La4O4SeS2 (Amm2) by DFT (r2SCAN) → lattice thermal conductivity along the a axis at 300 K from the Boltzmann transport equation with r2SCAN 6.95 W/(m K), BTE-calculated b-direction phonon thermal conductivity κ_ph at 300 K in r2SCAN 8.03 W/(m K), r2SCAN BTE lattice thermal conductivity along c at 300 K 3.87 W/(m K), MFP below which phonons contribute 50% of κ_lat at 300 K (r²SCAN, BTE) 35.0 nm, r2SCAN-BTE orientationally averaged lattice thermal conductivity at 300 K in the isotopically pure limit 6.33 W/(m K), four-phonon scattering fraction for heat-carrying modes at 300 K from the Boltzmann transport equation with r2SCAN 5.0 %
tetragonal Ag2CdGeS4 (#82), (1 1 2) slab by DFT (r2SCAN) → surface energy per unit area 0.51 J/m^2
orthorhombic Sc5Si2Te2 (#64) by DFT (r2SCAN) → proportion of the positive part of the thermal expansion coefficient α at 300 K cancelled by phonons with Grüneisen parameter γ < 0, from the r2SCAN functional 0.00 %, r2SCAN full-QHA average linear CTE at 300 K 13.7 ppm/°C, mean linear CTE mismatch with 21 × 10⁻⁶/K at 300 K (r2SCAN) 8.2 ppm/°C
hexagonal Ba2Zn2Sb2O (#194), (11-20) slab by r2SCAN+rVV10 → surface energy per unit area 0.79 J/m^2
Zr2Ir2In (P4/mbm) by DFT (r2SCAN) → ΔH_f -0.82 eV per atom
tetragonal DyIr2Si2 (#139), (1 0 5) slab by DFT (r2SCAN) → work function 4.05 eV
γ-Ge3N4 (Fd-3m), (310) surface by DFT (r2SCAN) → surface energy per unit area 2.00 J/m^2
orthorhombic In2Te2S (#44) by phonons at Γ and the response to a field (r2SCAN+rVV10) → DC dielectric constant specified in the AMSET settings 12.5, effective polar optical phonon energy 20 meV
orthorhombic Nb3Mo3AlSn (#25) by r2SCAN+rVV10, from the optical spectrum → free-carrier plasma frequency ω_p 2.39 eV
tetragonal RhPd2Be3 (#123), (1 1 0) slab by DFT (r2SCAN) → surface energy per unit area 2.21 J/m^2
cubic NdCu4Ag (#216) by DFT (r2SCAN) → density 9.07 g/cm3, E_hull (compound itself excluded from the hull) -13 meV atom⁻¹, N(E_F) 0.43 per eV per atom
tetragonal MgPt5Be4 (#123) by DFT (r2SCAN) → density 14.14 g/cm3, E_hull (compound itself excluded from the hull) -5 meV atom⁻¹, E_coh 5.35 eV per atom, N(E_F) 0.13 per eV per atom
Sc3GaS6 (R3) by r2SCAN's bands fitted to HSE06's (with spin-orbit coupling) → HSE06+SOC band gap of the bands used 2.11 eV
monoclinic VO(AsO4) (#9) by DFT (r2SCAN) → atomic volume 12.5 Å3/atom; vs measured: VO(AsO4) (P21/c): volume = 11.92 Å³/atom (298 K, diffraction)
orthorhombic CaPdIn4 (#63) by DFT (r2SCAN) → spin polarization P of the electric current (P < 0 for minority spin) 0.00 %, minimum plasma frequency over all directions 4.43 eV, ω_p (maximum over directions) 6.03 eV, ρ_0λ 16.7 10⁻¹⁶ Ω m², ρ_0λ along the optimal transport axis 13.2 10⁻¹⁶ Ω m², resistivity–mean free path product along the least favorable axis 21.2 10⁻¹⁶ Ω m²
L12 MnNi3 (Pm-3m) by DFT (r2SCAN) → median-to-maximum ratio of the plasma frequencies along the three principal axes 1, solar-weighted absorptance of a planar surface 38 %, luminous transmittance in daylight (10 nm film) 13.1 %, localised surface plasmon Q factor (−ε_1/ε_2) for 555 nm light 0.12, R(555 nm) 64 %, reflectance contrast between polarisations at 555 nm 0 points
Ti10O13 (C2/m) by DFT (r2SCAN) → magnetic moment per atom 0.00 μB per atom
Sc6Sb5Se (C2/m) by DFT (r2SCAN) → magnetic moment per atom 0.00 μB per atom
orthorhombic ZrAu3 (#59) by G0W0@r2SCAN → G0W0 electron lifetime at 2 eV 6.0 fs, λ_IMFP of electrons at an energy of 2 eV (G0W0) 1.4 nm, λ_IMFP of electrons at an energy of 5 eV (G0W0) 0.9 nm, quasihole lifetime at 2 eV from one-shot GW 9.1 fs, G0W0 hole inelastic mean free path at 2 eV 4.3 nm
hexagonal MgAu2Ga2 (#194) by DFT (r2SCAN) → rigidity modulus 9 GPa, Young's modulus E 25 GPa
Sc3Ni2Zn3 (P-62m) by DFT (r2SCAN) → ΔH_f -0.42 eV per atom
tetragonal Cu2S (#96) by hybrid DFT (HSE06) → highest Γ-point phonon frequency without LO–TO splitting (HSE06) 312 cm⁻¹, absolute Raman efficiency of the dominant line in the 150 to 450 cm⁻¹ window at the HSE06 level 558.4 10⁻⁹ per cm and steradian, sum of HSE06 scattering efficiencies of all Raman peaks from 150 to 450 cm⁻¹ excluding longitudinal optical phonons 1170.0 10⁻⁹ per cm and steradian, area of the most intense Raman band in the 150–450 cm⁻¹ range as a percentage of the full-spectrum area (HSE06) 13 %, HSE06 frequency of the most intense Raman mode in the 150–450 cm⁻¹ range 304 cm⁻¹
hexagonal Mg2Pt3O8 (#186) by DFT (r2SCAN) → rigidity modulus 61 GPa, Young's modulus E 161 GPa
AuVO4 (P-1) by r2SCAN+U → r2SCAN+U phonon thermal conductivity in the a direction at 300 K from Boltzmann transport theory 8.14 W/(m K), b-axis κ_L at 300 K from the phonon BTE with r2SCAN+U 9.76 W/(m K), κ_L along c at 300 K (r2SCAN+U, phonon BTE) 8.65 W/(m K), largest eigenvalue of κ_lat (r2SCAN+U, phonon BTE, T = 300 K) 13.10 W/(m K), MFP above which phonons contribute half of κ_L at 300 K from the Boltzmann transport equation with r²SCAN+U 64.7 nm, average lattice thermal conductivity of the isotopically pure crystal at 300 K (BTE, r2SCAN+U) 9.71 W/(m K)